{"compound": "TiNbC (titanium niobium carbide)", "space_group": "#160", "method": "r2SCAN meta-GGA", "theoretical bandgap energy [eV]": 0.00}
{"compound": "Ba3Ge2O4Te3", "space_group": "R3m", "method": "r2SCAN meta-GGA", "density ρ [g/cm^3]": 5.24, "crystal binding energy relative to isolated atoms [eV/atom]": 4.69, "observed": "density = 5.366 g/cm³ (trigonal, X-ray density)"}
{"compound": "ScGa2AsO6", "space_group": "#147", "method": "r²SCAN+D4", "density ρ [g/cm^3]": 4.97, "E_hull (compound itself excluded from the hull) [meV atom⁻¹]": 61}
{"compound": "smirnite (Bi2O2(TeO3))", "method": "DD-r²SCANH with spin-orbit coupling", "theoretical bandgap energy [eV]": 3.63, "observed": "band gap = 3.21 eV"}
{"compound": "cubic Cs2ZrI6", "method": "HSE06 hybrid DFT", "theoretical minimum direct band gap [eV]": 2.71}
{"compound": "Cs2HfCl6 (cesium hafnium chloride)", "space_group": "#164", "system": "temperature: 300", "method": "Boltzmann equation in PET-MAD, on a structure that the potential relaxed and DFT didn't", "mean LTC at 300 K (phonon Boltzmann equation, machine-learned force field) [W m-1 K-1]": 0.45, "BTE-calculated κ_latt in the direction of easiest heat flow at 300 K (ML interatomic potential) [W m-1 K-1]": 0.50, "lattice thermal conductivity along the least conductive direction at 300 K (BTE, machine-learned potential) [W m-1 K-1]": 0.35, "highest-to-lowest directional ratio of lattice thermal conductivity κl at 300 K obtained by solving the BTE with a machine learning potential (MLP)": 1.44, "direction-averaged LTC in the isotopically pure limit at 300 K (MLP-based phonon BTE) [W m-1 K-1]": 0.46, "average phonon linewidth-to-frequency ratio at 300 K from the Boltzmann transport equation with a machine-learned interatomic potential [%]": 6.4}
{"compound": "LiNi2VO4 (lithium nickel vanadium oxide)", "space_group": "#65", "method": "r²SCAN+U", "maximum local moment m_max [μB]": 1.67, "magnetisation μ0M [T]": 0.32, "FM stabilisation energy against the most favourable competing order [meV per magnetic atom]": -81}
{"compound": "CaRu2P2 (calcium ruthenium phosphide)", "space_group": "#139", "system": "wavelength: 633, thickness: 10", "method": "r2SCAN meta-GGA", "chroma √(a*² + b*²)": 2, "solar absorptance αs (flat surface) [%]": 52, "visible light transmission (VLT) at 10 nm film thickness [%]": 29, "hyperbolic bandwidth [eV]": 0.00, "reflectance difference between polarizations at 633 nm [points]": 14}
{"compound": "marcasite-type RuP2", "method": "r2SCAN meta-GGA", "net spin moment [μB per atom]": 0.00}
{"compound": "1T-TiSe2", "method": "r²SCAN, from the optical spectrum", "ωp,intra [eV]": 1.95, "observed": "plasma energy = 0.992 eV (single crystal, in the basal plane, 300 K, Drude-Lorentz fit to infrared reflectance)"}
{"compound": "SnGeSe3", "space_group": "#36", "method": "r2SCAN meta-GGA", "volume per atom [Å3/atom]": 30.1}
{"compound": "In", "space_group": "C2/m", "method": "r²SCAN+rVV10", "theoretical bandgap energy [eV]": 0.00, "observed": "In (I4/mmm): band gap = 0 eV (a metal, no gap)"}
{"compound": "CuAlCl4", "space_group": "P-42c", "method": "r²SCAN+D4", "volume per atom [Å3/atom]": 23.8, "observed": "CuAlCl4 (Pna21): volume = 25.06 Å³/atom (293 K, diffraction)"}
{"compound": "LaIrS3 (lanthanum iridium sulfide)", "space_group": "#63", "method": "Slack's formula on r²SCAN's elastic constants", "κL (Slack, 300 K) [W m-1 K-1]": 6.9}
{"compound": "InPS4", "space_group": "#82", "system": "gap: G0W0", "method": "the Bethe-Salpeter equation (on r²SCAN's bands)", "BSE binding energy of the lowest singlet exciton [eV]": 0.399, "E(first bright exciton) − E(S1) [meV]": 53, "total oscillator strength of the lowest bright exciton [per nm³]": 1.80, "lowest bright exciton oscillator strength for optimally polarised light [per nm³]": 5.4, "exciton singlet–triplet splitting [meV]": 138.3}
{"compound": "Zr-Hg compound Zr2Hg", "space_group": "#139", "method": "GGA-PBEsol", "density ρ [g/cm^3]": 9.77, "electronic density of states at the Fermi level N(EF) [per eV per atom]": 1.13}